Calculated properties

| Compound | Space group | System | Functional | Result | expt. |
|---|---|---|---|---|---|
| 3R-InSe | - | uniaxial [11-20] strain of -2.4% | HSE06+D3(BJ) | computed Eg^dir 1.320 eV | unstrained InSe (rhombohedral, R3m): smallest direct gap = 1.35 eV |
| Cu2GeHgS2Se2 | Fmm2 | keeping the Cu2HgSnS2Se2 lattice | HSE | computed Eg^dir 0.768 eV | - |
| wurtzite BeS | - | (11-20) plane strained biaxially by +1.5%, remaining dimensions unchanged | HSE | computed Eg^dir 6.153 eV | - |
| Sc3YAl2N6 | P-3m1 | - | TASK | computed Eg^dir 1.964 eV | - |
| Al2B3N5 | R3m | (0001) plane strained biaxially by -2.25%, remaining dimensions unchanged | DD-RSH-CAM | computed Eg^dir 5.868 eV | - |
| RbLi2CuS2 | I4/mmm | - | HSE | computed Eg^dir 4.165 eV | - |
| Na2PtS2 | Immm | - | GGA-PBEsol | computed Eg^dir 1.470 eV | - |
| NbRbSe3 | Cmc21 | (001) plane strained biaxially by +2%, remaining dimensions unchanged | r2SCANh | computed Eg^dir 0.643 eV | - |
| Cd2Mg3S6Zn | P-4m2 | - | GGA-PBEsol | computed Eg^dir 2.151 eV | - |
| Cd2HgZnSTe3 | Amm2 | - | HSE | computed Eg^dir 0.584 eV | - |
| BiGaO6Te | P312 | - | GGA-PBEsol | computed Eg^dir 2.369 eV | band gap = 3.49 eV (298 K, UV-vis diffuse reflectance) |
| YNbO4 | C2/m | - | rVV10 | computed Eg^dir 3.903 eV | YNbO4 (C2/c): band gap = 4.1 eV |
| B4InN5 | Imm2 | pressure: 3 GPa | DSH | computed Eg^dir 4.159 eV | - |
| Ba2HfS4 | I4/mmm | - | HSE | computed Eg^dir 1.415 eV | - |
| Br2GaI | P-1 | pressure: 8 GPa | HSE06+D3 | computed Eg^dir 3.470 eV | - |
| Be2SnGeP4 | I-4 | -1.5% biaxial strain in the (001) plane | TASK | computed Eg^dir 1.696 eV | - |
| AuK2LiS2 | C2/m | - | WC | computed Eg^dir 2.037 eV | - |
| OPo2Rb6 | P-3m1 | - | DD-r2SCANH | computed Eg^dir 2.854 eV | - |
| SrLaAuSTe2 | Cmcm | - | r²SCAN | computed Eg^dir 1.124 eV | - |
| N6Zn | P21/c | +2% equibiaxial strain in (001) | Hartree-Fock | computed Eg^dir 12.88 eV | - |
| Zn2SSe | P-4m2 | at 4.5 GPa | SCAN | computed Eg^dir 2.400 eV | - |
| SSe2TeZn4 | I-42m | uniaxial [001] strain of -3% | r2SCAN0+SOC | computed Eg^dir 3.229 eV; total energy per atom referenced to zero strain 3.290 meV/atom; tension-positive uniaxial stress -1.453 GPa | - |
| AlBa2BiO6 | Fm-3m | keeping the Ba2ScBiO6 lattice | revM06 | computed Eg^dir 2.317 eV | - |
| CdPb4Te5 | I4/mmm | - | HSE | computed Eg^dir 1.335 eV | - |